DFT results

| compound | symmetry | functional | remark | result | experiment |
|---|---|---|---|---|---|
| CaZn2P2 | P-3m1 | PBE+D3 | - | unit-cell edge length a 3.984 Å; unit cell dimension c 6.711 Å | a = 4.038, c = 6.836 Å (diffraction) |
| Cu3Au-type PdCu3 | - | AM05 | - | unit-cell edge length a 3.653 Å | a = 3.65 Å (L1_2) |
| thallium bismuth telluride | R-3m | PBE0 | - | unit-cell edge length a 4.538 Å; unit cell dimension c 23.937 Å | a = 4.526, c = 23.12 Å (X-ray diffraction) |
| Cs2ZnGe3S8 | P21/c | rev-vdW-DF2 | it relaxed far from the starting structure | unit-cell edge length a 7.279 Å; unit cell dimension b 17.046 Å; unit cell dimension c 14.992 Å; unit cell parameter beta 124.78 degrees | - |
| GdCd4O(BO3)3 | Cm | vdW-DF-cx | - | unit-cell edge length a 7.919 Å; unit cell dimension b 15.683 Å; unit cell dimension c 3.521 Å; unit cell parameter beta 99.81 degrees | - |
| Na3WO4Cl | P4/nmm | r2SCAN+D3 | - | unit-cell edge length a 7.417 Å; unit cell dimension c 5.269 Å | a = 7.518, c = 5.36 Å (293 K, diffraction) |
| columbite calcium metaniobate | - | MS2 | - | unit-cell edge length a 15.013 Å; unit cell dimension b 5.782 Å; unit cell dimension c 5.207 Å | a = 14.986, b = 5.748, c = 5.225 Å (powder, X-ray diffraction, on the paper's own axes) |
| CsBi3Se5 | Pnma | rev-vdW-DF2 | - | unit-cell edge length a 22.577 Å; unit cell dimension b 4.171 Å; unit cell dimension c 12.473 Å | a = 22.74, b = 4.171, c = 12.472 Å (293 K, diffraction, on the paper's own axes) |
| YCo3B2 | P6/mmm | DFT (PBE) | - | unit-cell edge length a 5.006 Å; unit cell dimension c 3.009 Å | a = 5.02, c = 3.027 Å (polycrystal, X-ray diffraction) |
| table salt | - | PBE0 | - | unit-cell edge length a 5.649 Å | a = 5.64 Å (cubic) |
| cubic perovskite KMnF3 | Pm-3m | r2SCAN meta-GGA | - | unit-cell edge length a 4.186 Å | a = 4.182 Å (cubic perovskite, X-ray diffraction) |
| orthorhombic strontium plumbate | - | BEEF-vdW | - | unit-cell edge length a 6.136 Å; unit cell dimension b 8.518 Å; unit cell dimension c 5.984 Å | a = 5.954 Å (powder, diffraction, on the paper's own axes) |
| sulvanite Cu3VS4 | - | vdW-DF-cx | - | unit-cell edge length a 5.330 Å | a = 5.37 Å (cubic, primitive cell) |
| chalcopyrite CuGaSe2 | I-42d | r2SCAN+D4 | - | unit-cell edge length a 5.584 Å; unit cell dimension c 11.045 Å | a = 5.618 Å |
| BaSnS2 | P21/c | vdW-DF3-opt2 | - | unit-cell edge length a 6.094 Å; unit cell dimension b 12.126 Å; unit cell dimension c 6.241 Å; unit cell parameter beta 96.85 degrees | a = 6.092, b = 12.162, c = 6.246 Å (monoclinic, P21/c setting, powder XRD, on the paper's own axes) |
| c-zirconium(IV) nitride | - | r2SCAN-L | - | unit-cell edge length a 6.775 Å | a = 6.74 Å (cubic (c-Zr3N4)) |
| zirconium dioxide | P42/nmc | r2SCANh | - | unit-cell edge length a 3.593 Å; unit cell dimension c 5.209 Å | a = 3.596, c = 5.177 Å (diffraction) |
| strontium bismuth niobate | Cmc21 | B3LYP | - | unit-cell edge length a 25.487 Å; unit cell dimension b 5.632 Å; unit cell dimension c 5.702 Å | a = 25, b = 5.506, c = 5.506 Å (diffraction, on the paper's own axes) |
| LiSrBO3 | P21/c | HSE06+D3 | - | unit-cell edge length a 6.327 Å; unit cell dimension b 6.675 Å; unit cell dimension c 7.515 Å; unit cell parameter beta 121.78 degrees | a = 6.476, b = 6.684 Å (diffraction, on the paper's own axes) |
| CsH2PO4 | P21/m | SCAN | - | unit-cell edge length a 4.901 Å; unit cell dimension b 6.260 Å; unit cell dimension c 7.904 Å; unit cell parameter beta 108.82 degrees | a = 7.912, b = 6.383, c = 4.882 Å (295 K, on the paper's own axes) |
| MgCr2O4 | Cmcm | MS2 | - | unit-cell edge length a 2.838 Å; unit cell dimension b 9.474 Å; unit cell dimension c 9.672 Å | a = 2.851, b = 9.489, c = 9.679 Å (powder, X-ray diffraction, on the paper's own axes) |
| AgPd(IO3)3 | P-1 | MS2 | - | unit-cell edge length a 7.258 Å; unit cell dimension b 8.282 Å; unit cell dimension c 8.425 Å; lattice angle α 63.19 degrees; unit cell parameter beta 76.54 degrees; γ 82.98 degrees | - |
| CaI2 | P-3m1 | r2SCAN+D4 | - | unit-cell edge length a 4.490 Å; unit cell dimension c 7.055 Å | a = 4.48, c = 6.96 Å (diffraction) |
| alpha-gallium orthoarsenate | - | HSEsol | - | unit-cell edge length a 5.012 Å; unit cell dimension c 11.381 Å | a = 4.986, c = 11.375 Å (α-quartz structure, 173 K, diffraction) |